Simulation summary

compound & symmetry & system & functional & V/N [Å³ per atom] & lab value \\
\hline
In2NP & Pmn21 & - & LDA & 19.2 & - \\
β-AgLi & Pm-3m & - & rSCAN & 15.6 & volume 15.90 Å³/atom (diffraction) \\
C15 ZrZn2 & - & at a pressure of 5 GPa & optB88-vdW & 15.8 & ZrZn2 (Fd-3m) at ambient pressure: volume 16.86 Å³/atom (diffraction) \\
Zr7P4O8 & P-1 & uniaxial [010] strain of +1.5% & PBEsol & 15.9 & - \\